Simulation summary

| compound | space group | system | functional | computed bandgap [eV] | expt. |
|---|---|---|---|---|---|
| calcium mercury oxide (CaHg2O2) | R-3m | - | hybrid DFT (HSE06) | 2.22 | - |
| platinum silver tin hydride (Pt6Ag2Sn8H) | P-1 | NM calculation | DFT (r2SCAN) | 0.00 | - |
| pseudobrookite Sc2TiO5 | - | - | r²SCAN+rVV10 | 3.63 | - |
| CuMg5Sn11TaO30 | Cm | - | hybrid DFT (HSE06) | 0.53 | - |
| lithium cadmium aluminum telluride (LiCd2AlTe4) | I-42m | - | hybrid DFT (HSE06) | 2.47 | - |
| lithium gadolinium magnesium nitride (LiGdMgN2) | P3m1 | - | hybrid DFT (HSE06) | 2.62 | - |
| CaIn2P2 | R-3m | - | HSE06+D3 | 1.23 | - |
| Ca2SnAsS6O24 | R3 | - | r²SCANh | 2.48 | - |
| calcium zirconium oxide (Ca2Zr3O8) | R-3m | - | DFT (r2SCAN) | 4.28 | - |
| hafnium tungsten boride (Hf2WB6) | R-3m | - | DFT (r2SCAN) | 0.00 | - |
| ordered Ga0.5Al1.5O3 | Ia-3 | - | hybrid DFT (HSE06) | 6.23 | Ga0.5Al1.5O3 (alloy, R-3c): band gap = 7.88 eV (film, XPS energy-loss onset) |
| Hf3TaNi4AlSn3 | P-42m | - | hybrid DFT (HSE06) | 0.64 | - |
| Ca23HgSb8(BO3)8 | P3 | - | r²SCANh | 1.26 | - |
| Ta2Nb4AuIn intermetallic | Pmma | - | DFT (r2SCAN) | 0.00 | - |
| RbMg6(BF4)F12 | C2/m | - | hybrid DFT (HSE06) | 8.66 | - |
| thorium germanide (Th3Ge5) | P-62m | - | DFT (r2SCAN) | 0.00 | - |